Experiment gives YSi2 (P6/mmm) a volume of 17.53 Å³/atom (diffraction). We ran PET-OMat-S (machine-learned potential) on YSi2 [P6/mmm] and found that its volume is 19.1 Å³ per atom.
When PtCo2Fe5 [R3m] is calculated with HSE06 hybrid DFT, the mean density of states in a window of roughly ±0.2 eV centred on EF is 0.279 states/eV per atom, the near-EF spin polarization is -14.63 % and the maximum site-projected spin moment is 3.359 μB.
When RbGeCl3 [Cmcm] is calculated with DFT (PBEsol), the formation energy per atom is -1.34 eV per atom.
Experimentally, NiMn (Pm-3m) has a volume of 13.23 Å³/atom (diffraction). When B2 NiMn [Pm-3m] is calculated with PET-OMat-S (machine-learned potential), the volume is 12.4 Å³ per atom.